Computed values

compound, symmetry, system, theory, V/N [A^3/atom], measured
cubic spinel ZnGa2O4, -, -, SCAN+rVV10, 10.3, -
Cu3VS3Se, R3m, -, PBEsol, 19.3, -
Zr6Ta3Ir2Rh, #65, +1.5% biaxial strain in the (100) plane, PBEsol, 18.7, -
Cu2ZnSnO4, #12, -, r2SCAN, 12.4, -
Cd4Zn2Se5Te, #156, at 1.5 GPa, PET-OMat-S (machine-learned potential), 27.9, -
AgCNS, #58, +0.75% biaxial strain in the (001) plane, LDA, 18.3, unstrained AgCNS (Pnnm): volume 20.16 Å³/atom (diffraction)
PtPdAg4, Pmmm, -, LDA, 15.5, -
In4AlPAs4, Imm2, +2% uniaxial strain along [100], HSE06, 27.0, -
MgScPtZn, #216, -, r2SCAN, 16.9, -
Y2H2SOSe2, #6, -, LDA, 17.5, -
Cs2ThBr6, #164, -, PET-OMat-S (machine-learned potential), 42.2, -
Cs2RbTlCl4, #139, +2% uniaxial strain along [001], LDA, 35.3, -